In experiments on In(OH)3 (cubic, Im-3), the band gap is 4.99 eV (powder, UV-vis diffuse reflectance). HSE06 predicts that In(OH)3 (space group Cc) has a calculated Eg^dir of 4.70 eV.
r2SCAN predicts that half-Heusler LiAlSi has an E_f of -0.25 eV/atom.
HSEsol predicts that AgGaSi2P4 (space group I-42m) has a total magnetic moment per atom of 0.00 μB per atom.
r2SCAN gives sodium tetraselenophosphate (space group P-421c) an E_f of -0.91 eV/atom.
r2SCAN gives Cs2BaXeO6 (space group Fm-3m) a total magnetic moment per atom of 0.00 μB per atom.
HSE06 gives TlCu2NbS4 (space group Ama2) a calculated Eg^dir of 2.35 eV and a calculated Eg^SOC of 2.18 eV.
r2SCAN gives Nb2CrB6 (space group P6/mmm) a theoretical density of 6.33 g/cc, a ΔE vs. competing phases of 0 meV/atom, an energy of cohesion of 6.58 eV/atom and a N(EF) of 0.24 per eV per atom.
PBEsol+DMFT at 600 K, paramagnetic predicts that KV4O8 (space group I4/m) (double counting: following, kelvin: 600) has a DMFT bandgap Eg in the PM phase of 0.0 eV, a DMFT quasiparticle mass enhancement m*/mb of 3.1, a γ_DMFT per f.u. of 114.8 mJ/(mol K²), a largest dynamically screened local magnetic moment along a single axis in the paramagnetic phase (DMFT) of 1.1 Bohr magnetons and a largest instantaneous local magnetic moment along one axis from DMFT of 1.68 Bohr magnetons.
r2SCAN predicts that Ni9Sn (space group Cmmm) has an atomic volume of 11.3 Å3/atom.
PBE gives KMgSn (space group P4/nmm) a total magnetic moment per atom of 0.00 μB per atom.
PBE predicts that Tb3NbO7 (space group Amm2) has a theoretical density of 7.47 g/cc and a ΔE vs. competing phases of 36 meV/atom.
r2SCAN gives LiCr5S8 (space group F-43m) a maximum local magnetic moment of 3.04 Bohr magnetons, a spontaneous magnetization of 0.69 T, an absolute value of the spin polarization at EF of 100 % and a min(E_non-FM) − EFM of 25 meV per magnetic atom.